Simulation summary

Q: What does r²SCAN give for CdP2 (I4122)?
A: The lattice constant a is 7.754 Å and the lattice constant c is 4.482 Å.
In the lab, CdP2 (I4122) shows a = 7.683, c = 4.46 Å (X-ray diffraction).

Task: estimate the PBE result for the (11-20) surface of Cd2PCl (P3m1, no. 156) (t_film = 8.6 Å).
Answer: ionization potential 5.19 eV

Q: What does PBEsol give for Sc3In2N5 (Immm)?
A: The hole mass (harmonic mean over directions) is 0.439 m_e, the shear modulus (Hill average) is 122.0 GPa, the Young's modulus (Hill average) is 303.9 GPa, the Poisson's ratio (Hill average) is 0.246 and the longitudinal speed of sound in a polycrystal is 7.678 km/s.

Task: estimate the PBE result for MgCdZn4O6 (Cm, no. 8).
Answer: density 5.271 g/cm³, mean distance to the nearest neighbour 2.008 Å, lattice constant a 12.19 Å, lattice constant b 3.333 Å, lattice constant c 7.915 Å and β of the conventional cell 104.5 °

Q: What does PBE+D3(BJ) give for AgCuAl (I4mm) (remark: doubtful: it includes the strain energy of another functional's geometry)?
A: The formation energy is -0.10 eV/atom.

Q: What does PW91 give for the (001) surface of rutile hafnium oxide (P42/mnm, no. 136) (t_film = 8.1 Å) (remark: doubtful: it includes the strain energy of another functional's geometry)?
A: The surface energy is 2.02 J/m2.

Task: estimate the r²SCAN result for AlInGaTe2S2 (Pm).
Answer: density of states within about 0.4 eV of the Fermi level 0.241 states/eV per atom

Task: estimate the PBEsol result for the (10-10) surface of HfZr2N3 (P-3m1) (8.3 Å film).
Answer: work function 3.79 eV

Q: What does PW91 give for Bi incorporated on the Sb sublattice (BiSb) in Hf6NiSb2 (P-62m, no. 189) (doped with 25% bismuth)?
A: The density of states within about 0.4 eV of the Fermi level is 0.627 states/eV per atom.

Task: estimate the PBE result for ScNbInC (P63mc, no. 186).
Answer: lowest optical phonon at the zone centre (negative if imaginary) 60.00 cm⁻¹

Q: What does MACE-MPA-0 (machine-learned potential) give for ordered In0.2Al0.8P0.5Sb0.5 (Cm, no. 8)?
A: The volume is 25.7 Å³/atom.

Task: estimate the PBEsol result for Mg3Cu2As2Te (P4/mmm).
Answer: lattice constant a 3.997 Å and lattice constant c 9.366 Å

Q: What does PBE give for the (001) surface of PtNi2 (Immm, no. 71) (t_film = 3.9 Å) (remark: doubtful: it includes the strain energy of another functional's geometry)?
A: The surface energy is 2.42 J/m2.

Q: What does r²SCAN give for NaCl-type tin selenide?
A: The lattice constant a is 6.009 Å, the density is 6.052 g/cm³, the mean distance to the nearest neighbour is 3.004 Å and the mean distance from Sn to its 6 nearest neighbours is 3.004 Å.
When SnSe (Fm-3m) is measured, a = 6.023 Å (NaCl type). When SnSe (orthorhombic, Pnma) is measured, the density is 6.18 g/cm³.

Q: What does WC give for a free-standing 2D crystal of TaMoTe3Se (remark: doubtful: it includes the strain energy of another functional's geometry)?
A: The energy of mixing from TaMoTe4 and TaMoSe4 as such sheets is 17.98 meV/atom.

Q: What does BLYP give for the (11-20) surface of In2GaAl2P5 (R3m) (8.0 Å film)?
A: The ionization potential is 5.23 eV.

Q: What does PBEsol give for the (001) surface of SC16 aluminum arsenide (t_film = 7.0 Å)?
A: The electron affinity is 4.00 eV.
Experimentally, AlAs (F-43m) has an electron affinity of 3.5 eV (approximate value).

Task: estimate the PBE result for IrTe2 (Pa-3).
Answer: volume 23.3 Å³/atom
Experimentally, IrTe2 (C2) has a volume of 23.77 Å³/atom (100 K, diffraction).

Q: What does HSE06@PBE give for a free-standing 2D crystal of boron nitride (P-6m2, no. 187) (1L)?
A: The calculated smallest direct gap is 6.114 eV.
When BN (hexagonal (layered), P63/mmc) is measured, the smallest direct gap is 6.42 eV (film, 300 K, photocurrent excitation spectroscopy).

Task: estimate the PBEsol+D3(BJ) result for Cs2Rb2Au7Sn2 (R3m, no. 160).
Answer: density of states within about 0.4 eV of the Fermi level 0.262 states/eV per atom

Task: estimate the PBE result for the (100) surface of CaFeCoAs2 (I-4m2, no. 119) (t_film = 3.9 Å) (remark: doubtful).
Answer: surface energy 1.15 J/m2

Task: estimate the PBE result for Ag3Cd (P63/mmc, no. 194).
Answer: density of states within about 0.2 eV of the Fermi level 0.225 states/eV per atom

Task: estimate the r²SCAN result for a (010) thin film of ordered Zr0.5Ti0.5Si (roughly 14 angstroms thick, using the ordered phase's crystallographic axes, outermost zirconium atoms replaced by tantalum).
Answer: work function 3.47 eV

Task: estimate the rVV10 result for a free-standing 2D crystal of GeBiSbTe4 (R3m, no. 160) (1L) (remark: doubtful).
Answer: electron affinity 4.44 eV